Computed values

Crystal  Space group  System  Functional  Remark  Result  experiment
orthorhombic AlLaO3  Imma, no. 74  Bi_La, on 1 of 8 sublattice sites  GGA-PBEsol  -  theoretical widest band gap in the vicinity of the Fermi level 3.998 eV; theoretical gap between the highest occupied and lowest unoccupied levels 3.998 eV  undoped AlLaO3 (perovskite): band gap 5.6 eV (d-state bandgap)
In2AlNSb2  I-4m2  -  PET-OMAD-S (machine-learned potential)  -  E_form 0.14 eV per atom  -
hexagonal MoTiN2  P-6m2, no. 187  -  PET-OMAD-S (machine-learned potential)  -  atomic volume 9.6 A^3/atom  -
monoclinic ordered Si2.5Ge1.5C  Cm, no. 8  Sn_Ge (site 2 of 3), on 1 of 9 sublattice sites  GGA-PBEsol  -  substitution energy 1.17 eV  -
Ge3N4  P31c  -  GGA-PBE  -  unit-cell parameter a 8.297 Å; lattice parameter c 6.001 Å  a = 8.202, c = 5.941 Å (powder)
rhombohedral ordered Si0.5Ge0.25Sn0.25  R3m, no. 160  -  GGA-PBEsol  -  unit-cell parameter a 4.080 Å; lattice parameter c 20.00 Å; D_calc 4.275 g/cm³; average distance from each atom to its closest neighbor 2.422 Å; minimum pair distance r_min (H atoms omitted) 2.340 Å  -
trigonal PbBr2  P3m1, no. 156  Br_Pb^{×} (site 2 of 3), 36-atom supercell, Br-rich conditions  PET-OMat-S (machine-learned potential)  doubtful: it includes the strain energy of another functional's geometry  E_f -0.04 eV  -
trigonal Ga2InAs3  P3m1, no. 156  -  TPSS  -  theoretical gap between the highest occupied and lowest unoccupied levels 0.000 eV  -
monoclinic ordered Cd0.5Hg0.5Te  Cm, no. 8  -  GGA-PBEsol  -  bulk elastic modulus 42 GPa  -
1T-PtSe2  -  Pt_i^{×}, 27-atom simulation cell, -1.5% equibiaxial strain parallel to (0001)  DFT-LDA  -  DOS within ~0.4 eV of E_F 0.376 states/eV per atom  -
monoclinic WP2  -  (100) surface, 11.1 Å thick film  MACE-MPA-0 (machine-learned potential)  -  specific surface energy 1.61 J/m^2  -
monoclinic Sn2Ge2AsS2Cl  Pm, no. 6  -  rev-vdW-DF2  -  electron effective mass 0.56 m0  -
rhombohedral ordered In0.5Ga0.5Te  R-3m, no. 166  -  GGA-PBE  -  DOS within ~0.2 eV of E_F 0.427 states/eV per atom; mean Fermi velocity ⟨v_F⟩ 9.167 10⁵ m/s  -
ZrNbN2  P-6m2  (11-20) surface, 9.1 Å film  PW91  -  DOS within ~0.2 eV of E_F 0.554 states/eV per atom  -
2H-SiC  P6_3mc, no. 186  (10-10) surface, H-passivated thin film, t = 8.0 Å  DFT-LDA  -  ionization energy 5.16 eV  -
4H-Ge  P6_3/mmc, no. 194  (0001) surface, H-passivated thin film, t = 20.0 Å  HSE  -  theoretical minimum direct energy gap 0.639 eV  -